Calculated properties

Formula, Symmetry, System, Method, Result, experimental value
ZrTi2S, Cmcm, -, r2SCAN+SOC, density of states within about 0.2 eV of the Fermi level 0.645 states/eV per atom, -
Na2AgTlF6, R3, "-3% equibiaxial strain in (11-20), other strain components zero", DFT (PBEsol), calculated band gap 0.7 eV, -
CoCu3In2, Cm, -, HSEsol, density of states within about 0.4 eV of the Fermi level 0.267 states/eV per atom; spin polarisation near the Fermi level -15.87 %; largest spin moment on one atom 1.814 μB, -
LaInS2, R-3m, at 1.5 gigapascals, DFT (PBEsol), volume 27 Å³ per atom, -
InScN2, P-3m1, -, r2SCANh, calculated band gap 2.0 eV, -
BaSCl, C2/m, -, HSE06 hybrid DFT, calculated band gap 3.2 eV, -
Cs2NaInCl6, Fm-3m, -, PBEsol+SOC, calculated band gap 3.1 eV, "optical gap 4.9 eV (powder, UV-vis absorption)"
Cu2MnSiS3Se, Cm, lattice parameters set to Cu2CdSiS3Se values, revTPSS, net magnetic moment 0.6 μB per atom, -